First-principles data

Mo3MnC3 (space group Cmcm)
functional: DFT (PBE)
largest spin moment on one atom: 1.620 μB

HfSSe (space group P-6m2), at 1 GPa
functional: PBE+D3(BJ)
remark: doubtful
lattice constant c: 12.13 Å

TaMo2C3 (space group P-6m2), uniaxially strained by +0.8% along [0001]
functional: DFT (PBE)
lattice constant a: 2.955 Å
lattice constant c: 17.23 Å
density: 10.42 g/cm³
mean distance to the nearest neighbour: 2.209 Å
shortest distance from Ta to its first shell of neighbours: 2.244 Å
longest distance from Ta to its first shell of neighbours: 2.296 Å

ZnSnAsSb (space group R3m), uniaxially strained by +1% along [1-100]
functional: DFT (PBEsol)
volume: 27.9 Å³/atom

ordered W0.5Mo0.5O2 (space group P-6m2)
functional: PBE+D3(BJ)
bulk modulus: 107 GPa

SrTi2B2O7 (space group R32)
functional: DFT (PBE)
largest spin moment on one atom: 0.795 μB

ScCu2GaO4 (space group P-3m1), +1.6% uniaxial strain along [0001]
functional: hybrid DFT (HSE06)
calculated smallest direct gap: 3.607 eV

VS2, atomically thin sheet, using the WS2 cell parameters
functional: DFT (PBE)
work function: 5.90 eV

In5BN6 (space group P31m)
functional: PET-MAD-S 1.6 (machine-learned potential)
remark: without LO-TO splitting
highest zone-center phonon frequency: 791 cm-1

HfSnSe4 (space group P-3m1)
functional: DFT-LDA
calculated band gap: 0.16 eV

TiSnS4 (space group I-4), uniaxially strained by -1.5% along [001]
functional: PET-OMAD-S (machine-learned potential)
volume: 25.8 Å³/atom

LiPdGa2 (space group Fm-3m)
functional: MACE-MPA-0 (machine-learned potential)
lowest optical phonon at the zone centre (negative if imaginary): 126.5 cm⁻¹

NbAs (space group I41md), biaxially strained by -3% in the (100) plane
functional: DFT (PBE)
calculated band gap: 0.00 eV
lab value: unstrained NbAs (I41md): band gap 0 eV (a metal, no gap)

HfTiV2O8 (space group Cmm2), -2% biaxial strain in the (010) plane
functional: PET-OMat-S (machine-learned potential)
energy relative to the unstrained cell: 16.28 meV/atom
mean in-plane stress, positive in tension: -12.34 GPa

ordered Sn0.5Ge0.5S0.5Te0.5 (space group R3m)
functional: B3LYP
calculated band gap: 0.93 eV

rutile SnO2 (space group P42/mnm), biaxially strained by +1.6% in the (001) plane
functional: HSE06@PBE
calculated band gap: 2.68 eV
lab value: SnO2 (P42/mnm): band gap 3.5 eV (n-type electrode)